Computed values

CsAlTe2 (C2) (on the lattice of CsGaTe2) was studied in DFT (r2SCAN), where its theoretical energy gap equals 2.62 eV.
thallium(I) iodate (R3m) was studied in DD-r2SCANH, where its theoretical energy gap equals 4.60 eV.
YAgSSe (R-3m) was studied in DFT-PBEsol, where its theoretical energy gap equals 1.48 eV.
Within SCAN0, CaC2-type strontium carbide (under biaxial strain of -1.5% in the (001) plane) is found to have a theoretical energy gap of 3.80 eV.
Within DFT (r2SCAN), Ba2CuPtGe6 (Amm2) is found to have a theoretical energy gap of 0.00 eV.
NbVInC (P-3m1) was studied in hybrid DFT (HSE06), where its theoretical energy gap equals 0.00 eV.
Mg3N2 (P63/mmc) (+1% biaxial strain in the (0001) plane) was studied in PBEsol+D3(BJ), where its theoretical energy gap equals 1.35 eV. Measurements on unstrained Mg3N2 (Ia-3) find a band gap of 2.8 eV.
Within MN12-SX, WC-type niobium nitride (5 GPa) is found to have a theoretical energy gap of 0.00 eV. Experimentally, NbN (δ, cubic, Fm-3m) at ambient pressure has a band gap of 0 eV (a metal, no gap).
Sc2InAlN4 (Pm) (under biaxial strain of +0.5% in the (010) plane) was studied in MN15, where its theoretical energy gap equals 4.46 eV.
Within PBE0, zirconium disulfide (R-3m) (under biaxial strain of -2% in the (0001) plane) (remark: doubtful: the k-points may have missed a band edge, or a crossing of bands) is found to have a theoretical energy gap of 2.21 eV. When unstrained ZrS2 (P-3m1) is measured, the band gap is 1.82 eV.
Mg4ZnS5 (I-4m2) (lattice fixed to that of Mg4ZnSe5) was studied in hybrid DFT (HSE06), where its theoretical energy gap equals 3.47 eV.
PdTl2F6 (Fm-3m) was studied in hybrid DFT (HSE06), where its theoretical energy gap equals 3.07 eV.
Within hybrid DFT (HSE06), HfTi2SiO8 (Cmm2) is found to have a theoretical energy gap of 3.41 eV.
Within hybrid DFT (HSE06), LaSn2 (Fd-3m) is found to have a theoretical energy gap of 0.00 eV.
CaMg2NSb (P4/mmm) was studied in N12-SX, where its theoretical energy gap equals 0.44 eV.
Within hybrid DFT (HSE06), cubic double perovskite strontium aluminum tantalate ([001] axis strained uniaxially by -2.4%) is found to have a theoretical energy gap of 5.17 eV.